Computed values

Compound; Space group; System; Method; Remark; Result; measured
(0001)-oriented Zr3O surface; R-3c; -; PBEsol; -; surface energy 1.96 J/m²; -
Ti4AlN2; Cmcm; -; r2SCAN; -; magnetic moment 0.00 μB per atom; -
Nb5Se2S2; C2/m; -; phonons alone in PBEsol, at 300 K; -; mean free path of electrons at 300 K 3.4 nm; -
Sc2O2S; P6_3/mmc; -; PBEsol, with HSE06's band energies; -; "weighted electron mobility, the mobility times the density-of-states mass to the power 3/2 97 cm²/(V s); weighted hole mobility, the mobility times the density-of-states mass to the power 3/2 53 cm²/(V s); hole mobility in the basal plane, where the crystal is tetragonal, trigonal or hexagonal 43 cm²/(V s); electron mobility along c, where the crystal is tetragonal, trigonal or hexagonal 54 cm²/(V s); ambipolar mobility 42.5 cm²/(V s)"; -
Fe4RhGe; P4/mmm; -; r2SCAN; the magnetic order is undecided; magnetic moment 0.00 μB per atom; -
MgHg3Se4; I-42m; -; r2SCAN+rVV10; -; volume 28.2 Å³ per atom; -
SrCaLaBiO6; Pc; -; r2SCAN+rVV10; -; "density 6.44 g/cm³; energy above competing phases -26 meV/atom; cohesive energy 5.51 eV/atom"; -
Sc4Zr3O12; P-1; -; r2SCAN; -; "density 4.81 g/cm³; energy above competing phases 21 meV/atom; cohesive energy 7.32 eV/atom"; -
CaAl2O4; P2_1/m; -; PBEsol; -; volume 10.3 Å³ per atom; CaAl2O4 (P21/c): volume 12.73 Å³/atom (diffraction)
HfCu2; I4/mmm; -; r2SCAN; -; formation energy -0.12 eV per atom; -
AgCuAl2S4; I-4; temperature: 300; r2SCAN+rVV10; -; "lattice thermal conductivity in its best direction at 300 K by the Boltzmann equation in r2SCAN 2.17 W/(m K); mean lattice thermal conductivity with one isotope of each element at 300 K by the Boltzmann equation in r2SCAN 2.09 W/(m K); share of the heat-carrying phonons' scattering that is by four-phonon collisions at 300 K by the Boltzmann equation in r2SCAN 21.3 %; free path beyond which half of the heat is carried at 300 K by the Boltzmann equation in r2SCAN 51.5 nm; lattice thermal conductivity along a at 300 K by the Boltzmann equation in r2SCAN 2.17 W/(m K); lattice thermal conductivity along b at 300 K by the Boltzmann equation in r2SCAN 2.17 W/(m K)"; -
Lu2CoGe6; C2/m; -; r2SCAN; -; "density 8.58 g/cm³; energy above competing phases -11 meV/atom; cohesive energy 4.54 eV/atom; states at Fermi level 0.30 per eV per atom"; -
Nb3C; P6322; -; r2SCAN; -; magnetic moment 0.00 μB per atom; -
Cs2AgSbCl6 double perovskite; -; -; r2SCAN+rVV10; -; magnetic moment 0.00 μB per atom; -
Ni5InAs; P4/mmm; -; r2SCAN; -; volume 12.8 Å³ per atom; -
Ca2Ga7Ge; P-4m2; -; r2SCAN; -; volume 20.2 Å³ per atom; -
Ba5Sb2O2; Ima2; -; HSE06; -; calculated least direct gap 1.68 eV; -
hexagonal close-packed Ti; -; -; Meep, on r2SCAN; -; "wire-grid extinction ratio at 365 nm 32.7 dB; wire-grid transmittance at 365 nm 67 %"; -
Sc3SbTe2; R-3m; -; r2SCAN+rVV10; -; formation energy -1.31 eV per atom; -
Y3Se2S2; C2/m; -; anisotropic Eliashberg theory in r2SCAN; -; superconducting temperature by anisotropic Eliashberg theory in r2SCAN, with any correction for spin-orbit coupling 0.0 K; -
ordered In0.75Al0.25P; I-42m; -; r2SCAN+rVV10; -; calculated Kane energy of the transition across the least direct gap 8.87 eV; -
BaH(OH); Pnma; -; G₀W₀@r2SCAN (with r2SCAN's spin-orbit coupling added); -; "calculated least direct gap by G0W0 with spin-orbit coupling 6.19 eV; calculated excess of the least direct gap over the band gap by G0W0 with spin-orbit coupling 0.13 eV"; -
MgNbN2; R-3m; -; r2SCAN, with independent particles; -; "film's extinction coefficient k at 193 nm 1.23; film's refractive index n at 193 nm 3.09; thickness for an optical density of 3 at 193 nm 81 nm"; -
Ga4Sb2O9; Pbam; -; r2SCAN; -; volume 12.8 Å³ per atom; -
SiTeS; Pbam; -; HSE06; -; formation energy -0.42 eV per atom; -
NiSO4; Pnma; -; r2SCAN+U; -; "density 3.89 g/cm³; energy above competing phases 8 meV/atom"; NiSO4 (orthorhombic, Cmcm): density 4.01 g/cm³ (298 K)
TlCuTiSe3; Cmcm; -; HSE06; -; formation energy -0.82 eV per atom; -
CuGa2AsS2; I-4m2; -; HSE06; -; formation energy -0.60 eV per atom; -
ordered ZnSn0.5Ge0.5P2; I-4; -; r2SCAN; -; formation energy -0.28 eV per atom; -
MgZnPtO4; P4122; (110) surface; r2SCAN; -; ionization energy 5.47 eV; -
ordered Ta0.5Nb0.5O2; C2/m; -; r2SCAN; -; "density 6.90 g/cm³; energy above competing phases 58 meV/atom; cohesive energy 7.11 eV/atom"; -
KZn(CO3)F; P-6c2; -; r2SCAN+rVV10; -; bulk modulus 66 GPa; -